Calculated properties

r2SCAN+rVV10 gives a neutral Pb interstitial in PbO (I4/m) (24-atom cell, Pb-rich) an E$_f$ of 1.84 eV.
r2SCAN meta-GGA gives Se$_\text{O}$ (4-fold site) in orthorhombic lanthanum scandate (Pnma) (1 out of 24) a substitution energy E$_{sub}$ of 5.14 eV.
SevenNet-0 (machine-learned potential) gives Rb$_2$PdO$_2$(010) (Cmc2$_1$) (11.2 Å thick) a surface formation energy of 0.36 J/m2.
DFT (PBEsol) gives neutral V$_\text{C}$ in Ti$_4$C$_2$PSe (P$\bar{6}$m2) (32-atom cell, μ$_i$ = μ$_i$(pure element)) an E$_f$ of 2.53 eV.
HSE06 hybrid DFT predicts that Nb$_\text{Ti}$ in Ti$_2$OF$_5$ (Imm2) (1 out of 8) has a net spin magnetisation per cell of 5 μB.
HSE06 hybrid DFT gives neutral Al$_\text{In}$ (site 5 of 5) in In$_5$AlP$_5$As (Cm) (supercell of 36 atoms) a mean outward displacement of first-shell atoms from the defect site of -0.141 Å and a largest atomic shift in the host crystal of 0.148 Å.
DFT (PBEsol) predicts that LiNbO3-type LiUO$_3$(11$\bar{2}$0) (8.1 Å thick) has an EA of 3.37 eV.
HSE06 hybrid DFT predicts that LaNiAgSi$_2$(100) (P4/nmm) (6.3 Å thick) (remark: doubtful) has an average DOS within approximately ±0.2 eV of the Fermi level of 0.477 states/eV per atom.
optB88-vdW predicts that Fe$_3$Al$_2$B$_2$(110) (Cmmm) (5.7 Å thick) has a WF of 4.44 eV.
DD-r2SCANH gives Zn$_6$Se$_4$TeS (C222) a calculated band gap of 2.62 eV.
WC predicts that Ba$_2$SnTe$_3$(001) (C2/c) (18.1 Å thick) has a calculated band gap of 1.62 eV.
DFT (PBEsol) gives F$_\text{O}$ (next to 2 Ge and 1 Pd) in a sheet of Pd$_2$GeO$_6$ (1 out of 30) (remark: doubtful) a calculated largest energy gap near the Fermi level of 0.758 eV.
DFT (PBEsol) predicts that Hf$_3$ZrTa$_4$Nb$_4$ (Cm) has an E$_{form}$ of 0.06 eV atom⁻¹.
HISS gives MgZn$_4$Se$_4$Te(010) (Cm) (6.1 Å thick) an E$_{vac}$ − E$_{VBM}$ of 6.49 eV.
MACE-MPA-0 (machine-learned potential) gives a neutral oxygen interstitial in Ba2CuTeO6 (I4/mmm, tetragonal) (30-atom supercell, elemental reference states) an E$_f$ of 0.88 eV.
r2SCAN meta-GGA predicts that Sc$_3$Ru$_2$NiSn$_3$ (P$\bar{6}$2m) has a V/N of 18.1 Å^3/atom.
HSEsol gives MgCd$_2$Se$_3$(10$\bar{1}$0) (P$\bar{3}$m1) (6.8 Å thick) a calculated direct band gap of 1.583 eV.
HSE06+D3(BJ) gives Br$_\text{S}$ (site 1 of 3) in orpiment (arsenic trisulfide) (P2$_1$/c) (1 out of 24) (remark: doubtful: it includes the strain energy of another functional's geometry) a substitution energy E$_{sub}$ of 0.98 eV.
rev-vdW-DF2 gives neutral Ru$_\text{Sn}$ in ZrRu$_2$Sn (Fm$\bar{3}$m) (supercell of 32 atoms) (remark: doubtful: the average over energy may be far from the value at the Fermi level itself, and can even change the other way) an average DOS within approximately ±0.4 eV of the Fermi level of 0.420 states/eV per atom.
In the lab, undoped GaSe (R3m) shows a band gap of 2.1 eV (Photoluminescence). HSE06 hybrid DFT gives Ru substituting for Se (site 2 of 2) in γ-GaSe (R3m) (1 in 14) (remark: doubtful) a calculated largest energy gap near the Fermi level of 0.788 eV.
HSE06 hybrid DFT predicts that the (10-10) surface of CdZn2S3 (P31m) (5.8 Å film) has a mean nearest-neighbour (NN) spacing of 2.324 Å, a film thickness measured between the outermost atomic centers of 4.058 Å and a minimum nearest-neighbour distance of 2.259 Å.
MACE-MPA-0 (machine-learned potential) gives Al$_\text{Sn}$ (site 2 of 4) in Sn$_4$GeSi$_7$ (P1) (1 out of 12) a substitution energy E$_{sub}$ of -0.15 eV.
r2SCAN meta-GGA predicts that the (001) facet of trinickel phosphide (Ni$_3$P) (Cmcm) (13.1 Å thick) has a mean nearest-neighbour (NN) spacing of 2.208 Å, a film thickness measured between the outermost atomic centers of 12.01 Å and a minimum nearest-neighbour distance of 2.156 Å.
DFT-LDA gives a neutral Pb-on-S antisite (site 1 of 3) in Pb8S7Se (Cmmm) (32-atom cell) a net spin magnetisation per cell of 0.002 μB and a maximum local spin moment of 0.000 μB.